Computed values

| formula | space group | case | experiment | functional | remark | result |
|---|---|---|---|---|---|---|
| Mo3PtNi2 | Cmmm | - | - | SCAN | doubtful: it includes the strain energy of another functional's geometry | energy of formation -0.12 eV per atom |
| C12H16Cl2AuN4O2 | P-1 | +0.8% biaxial strain in the (001) plane | - | r²SCAN | doubtful: the average over energy may be far from the value at the Fermi level itself, and can even change the other way | density of states within about 0.4 eV of the Fermi level 0.074 states/eV per atom |
| C4F12O5Sb2 | #15 | external pressure of 1 GPa | C4F12O5Sb2 (C2/c) at ambient pressure: volume 14.76 Å³/atom (diffraction) | r2SCAN+D3(BJ) | - | volume 12.9 Å³ per atom |
| Si4GeSn3 | #156 | +1.6% (0001) biaxial strain | - | PET-MAD-S 1.6 (machine-learned potential) | - | energy relative to the unstrained cell 5.371 meV/atom; mean in-plane stress, positive in tension 2.026 GPa |
| MgAs2O6 | #162 | - | - | vdW-DF2 | - | shear modulus (Hill average) 73.40 GPa; Young's modulus (Hill average) 183.9 GPa; elastic constant C11 296.0 GPa; elastic constant C12 114.1 GPa; elastic constant C13 46.75 GPa |
| CaZnC2O6 | #148 | - | - | GW (G0W0@PBEsol) | - | theoretical smallest direct gap 7.913 eV |
| SnSi7C3Ge5 | R3m | +1.5% shear strain between [1-100] and [11-20] | - | GFN1-xTB (tight binding) | - | density of states within about 0.4 eV of the Fermi level 0.111 states/eV per atom |
| YPt4Ag | #216 | - | - | PBEsol+U | - | volume 17.4 Å³ per atom |
| Nb2CSe2 | R-3m | +2% biaxial strain in the (0001) plane | - | r2SCAN+D3(BJ) | - | lattice constant a 3.387 Å; lattice constant c 26.71 Å; density 6.679 g/cm³; mean distance to the nearest neighbour 2.410 Å; shortest distance from Se to its first shell of neighbours 2.627 Å; longest distance from Se to its first shell of neighbours 2.627 Å |
| MnGe | #221 | - | - | r²SCAN | doubtful: the cell is unstable against strain in DFT | elastic constant C11 3.39 GPa; elastic constant C12 94.28 GPa; elastic constant C44 -67.24 GPa |
| TaNbInC | #164 | - | - | AM05 | - | energy of formation -0.49 eV per atom |
| PtCu5Al4 | #156 | - | - | r2SCAN+rVV10 | doubtful | density of states within about 0.2 eV of the Fermi level 0.367 states/eV per atom |
| Pb3Y2MoO9 | #164 | - | - | r²SCAN | - | volume 15.1 Å³ per atom |
| CsOsBr6 | R-3m | at 4 GPa | - | HSE | - | volume 31.1 Å³ per atom |
| Ni6GaAl5 | Cmmm | - | - | SevenNet-0 (machine-learned potential) | - | bulk modulus 170 GPa |
| Ba4GeBr10 | #87 | - | - | HSE | - | volume 36.2 Å³ per atom |
| NdBiSbO4Cl | #139 | - | - | HSE | - | net moment 0.38 μB per atom |
| RuCo3CuAl3 | #99 | - | - | GGA-PBEsol | - | density of states within about 0.2 eV of the Fermi level 0.648 states/eV per atom; spin polarisation near the Fermi level -28.22 %; largest spin moment on one atom 1.673 μB |
| CsTmS2 | #166 | -1% (0001) biaxial strain | - | GGA-PBEsol | - | largest spin moment on one atom 1.647 μB; mean in-plane stress, positive in tension -0.801 GPa |
| V3PbC | #63 | external pressure of 8 GPa | - | r²SCAN | - | lattice constant a 3.083 Å; lattice constant b 11.22 Å; lattice constant c 7.854 Å; density 9.092 g/cm³; mean distance to the nearest neighbour 2.152 Å; shortest distance from C to its first shell of neighbours 1.984 Å |
| wurtz-stannite Cu2CdSiS4 | - | - | band gap 2.45 eV (orthorhombic) | HSE | - | theoretical smallest direct gap 2.370 eV |
| Ta2ReS4Se2 | #156 | - | - | r2SCAN+rVV10 | doubtful: it includes the strain energy of another functional's geometry | energy of formation -0.90 eV per atom |
| C9H6FeO8 | P-1 | - | - | optB88-vdW | - | theoretical smallest direct gap 2.292 eV |
| RaSr2PdO5 | #71 | - | - | GGA-PBEsol | - | density of states within about 0.2 eV of the Fermi level 0.426 states/eV per atom |
| β-quartz-type AlPO4 | - | -1% (0001) biaxial strain | unstrained AlPO4 (P3121): volume 12.86 Å³/atom (diffraction) | SevenNet-0 (machine-learned potential) | - | volume 14.5 Å³ per atom |
| LiHfCoGe | #216 | - | - | GGA-PBEsol | - | bulk modulus 150 GPa |
| PbTiS3 | #221 | - | - | LDA | - | volume 20.3 Å³ per atom |
| BeCd3S4 | #121 | - | - | PET-OMat-S (machine-learned potential) | - | volume 22.6 Å³ per atom |
| Cu2GaBSe4 | #40 | with the lattice vectors of Cu2InBSe4 | - | r²SCAN | - | density of states within about 0.4 eV of the Fermi level 0.101 states/eV per atom |
| ZrWSe2Te2 | P-3m1 | - | - | rev-vdW-DF2 | - | volume 24.5 Å³ per atom |
| Cd3Zn2STe4 | #8 | - | - | r²SCAN | - | bulk modulus 47 GPa |
| CoPd2PtTe6 | #148 | external pressure of 1.5 GPa | - | HSE12s | - | theoretical band gap 0.00 eV |